DFT results

Calculations on cubic Ca1 In1 Pd1 Ru1 (space group F-43m, #216) with DFT-PBEsol yield a formation enthalpy of -0.18 eV/atom.

Calculations on rhombohedral Cu1 Hg1 S1 Te1 (space group R3m, #160) with DFT-PBEsol yield a formation enthalpy of -0.07 eV/atom.

Calculations on cubic Cu2 Li1 Si1 (space group Fm-3m, #225) with WC yield a formation enthalpy of -0.25 eV/atom.

With SCAN, we obtain for cubic Al1 Au1 Hf1 (space group F-43m, #216) (remark: doubtful: it includes the strain energy of another functional's geometry) a formation enthalpy of -0.81 eV/atom.

Calculations on orthorhombic Ir1 N2 Sn1 Sr2 (space group Pmmm, #47) with SCAN+rVV10 yield a formation enthalpy of -0.59 eV/atom.

With DFT-PBEsol, we obtain for rhombohedral Hf2 In1 S1 (space group R3m, #160) a formation enthalpy of -0.82 eV/atom.

With DFT (LDA), we obtain for orthorhombic Ba1 Ir1 O2 (space group Cmcm, #63) (remark: doubtful: it includes the strain energy of another functional's geometry) a formation enthalpy of -1.87 eV/atom.

Calculations on monoclinic Bi1 I1 Se1 (space group C2/m, #12) with MS-PBEl (remark: doubtful: it includes the strain energy of another functional's geometry) yield a formation enthalpy of -0.35 eV/atom. Experimentally, Bi1 I1 Se1 (Pnma) has a formation enthalpy of -102.4 kJ/mol, or -0.3538 eV/atom (powder, 298 K, EMF with an ionic-liquid electrolyte).

Calculations on SrCaMgPSb (space group Cmc21) with DFT-r2SCAN yield a formation enthalpy of -1.19 eV/atom.

With rVV10, we obtain for tetragonal Ni2 Pd1 Zn3 (space group P4/mmm, #123) (remark: doubtful: it includes the strain energy of another functional's geometry) a formation enthalpy of -0.30 eV/atom.

Calculations on Cs2Hg3Hf2S8 (space group P-1) with DFT-HSE06 yield a formation enthalpy of -1.05 eV/atom.

With DFT-PBEsol, we obtain for orthorhombic Au2 S4 Si1 Zn1 (space group Pmn2₁, #31) a formation enthalpy of -0.37 eV/atom.

With DFT (LDA), we obtain for trigonal Ge1 S1 Se5 Sn2 (space group P3m1, #156) a formation enthalpy of -0.28 eV/atom.

With DFT (LDA), we obtain for trigonal C1 La1 N2 O2 Y1 (space group P3m1, #156) a formation enthalpy of -2.43 eV/atom.

Calculations on tetragonal As1 Ga1 (space group P4₂/mnm, #136) with DFT (LDA) yield a formation enthalpy of -0.23 eV/atom. When As1 Ga1 (F-43m) is measured, the formation enthalpy is -17 kcal/mol (298 K).

With DFT-HSE06, we obtain for tetragonal Ag1 Au4 (space group I4/mmm, #139) a formation enthalpy of -0.02 eV/atom.

Calculations on tetragonal Co1 Ga1 Ni2 (space group P4/mmm, #123) with MACE-MPA-0 (machine-learned potential) yield a formation enthalpy of -0.19 eV/atom.

Calculations on cubic ordered VCoSi₀.₂₅Ge₀.₇₅ (space group P-43m, #215) with DFT-HSE06 yield a formation enthalpy of -0.32 eV/atom.

With DFT-PBEsol, we obtain for tetragonal ordered Rb₀.₅Na₀.₅LiS (space group P4mm, #99) a formation enthalpy of -1.21 eV/atom.

Calculations on monoclinic Ca3 Hf1 N6 Zr2 (space group C2/m, #12) with DFT-r2SCAN yield a formation enthalpy of -1.79 eV/atom.

With WC, we obtain for tetragonal Au2 Ni1 Zn1 (space group I-4m2, #119) (remark: doubtful: it includes the strain energy of another functional's geometry) a formation enthalpy of -0.10 eV/atom.

Calculations on CuInS2 (space group Pmn21) with DFT-PBEsol yield a formation enthalpy of -0.46 eV/atom. When CuInS2 (I-42d) is measured, the formation enthalpy is -222 kJ/mol (give or take 0.034, from 902 to 1,110 K, by Knudsen-cell mass spectrometry).

Calculations on In7SnPb (space group P312) with r2SCAN+SOC yield a formation enthalpy of 0.03 eV/atom.

With WC, we obtain for orthorhombic ordered CoNiAs₀.₅P₀.₅ (space group Imma, #74) (remark: doubtful: it includes the strain energy of another functional's geometry) a formation enthalpy of -0.42 eV/atom.